{"compound": "delafossite CuAlO2", "space_group": "R-3m", "method": "GGA-PBEsol", "remark": "doubtful", "c-axis lattice thermal conductivity at 300 K [W/mK]": 72.42, "observed": "thermal conductivity = 3.5 W/(m K) (delafossite, 298 K)"}
{"compound": "hcp La", "space_group": "P63/mmc", "method": "GGA-PBEsol", "direction-averaged Drude plasma frequency [eV]": 5.313, "ab-plane unscreened plasma frequency [eV]": 5.147, "Drude plasma energy ħω_p along the c axis [eV]": 5.631, "direction-averaged ρλ [10⁻¹⁶ Ω m²]": 8.257, "basal-plane ρλ [10⁻¹⁶ Ω m²]": 8.817, "ρ0λ along c [10⁻¹⁶ Ω m²]": 7.325}
{"compound": "rosiaite-type PbSb2O6", "method": "LDA", "remark": "without LO-TO splitting", "maximum zone-center phonon frequency (no LO-TO splitting) [cm⁻¹]": 642}
{"compound": "MgZn2O3", "space_group": "I-4m2", "method": "MS2", "CBM effective mass [mₑ]": 0.22}
{"compound": "ordered Mg0.5Zn0.5Se", "space_group": "R-3m", "system": "-2.4% strain applied along the [0001] axis", "method": "GGA-PBEsol", "elastic modulus C33 [GPa]": 135.6, "elastic modulus C44 [GPa]": 36.56, "strain-induced change in total energy [meV per atom]": 4.050, "uniaxial stress σ (positive in tension) [GPa]": -2.695, "Poisson's ratio νH in the Hill approximation": 0.304, "polycrystalline P-wave velocity [km s⁻¹]": 4.779}
{"compound": "MgS", "space_group": "F-43m", "method": "GGA-PBEsol", "average volume per atom [Å3/atom]": 22.5, "observed": "MgS (Fm-3m): volume = 17.61 Å³/atom (diffraction)"}
{"compound": "CuAlSe2", "space_group": "R-3m", "method": "PBEsol+D3", "elastic modulus C11 [GPa]": 100.3, "elastic modulus C12 [GPa]": 30.44, "elastic modulus C13 [GPa]": 37.23, "elastic modulus C33 [GPa]": 260.9, "elastic modulus C44 [GPa]": -4.37}
{"compound": "BaCd", "space_group": "Pm-3m", "method": "WC", "density of states within about 0.2 eV of the Fermi energy [states/eV per atom]": 0.708, "average electron speed at the Fermi level [10⁵ m/s]": 6.332, "direction-averaged Drude plasma frequency [eV]": 4.674, "direction-averaged ρλ [10⁻¹⁶ Ω m²]": 15.14}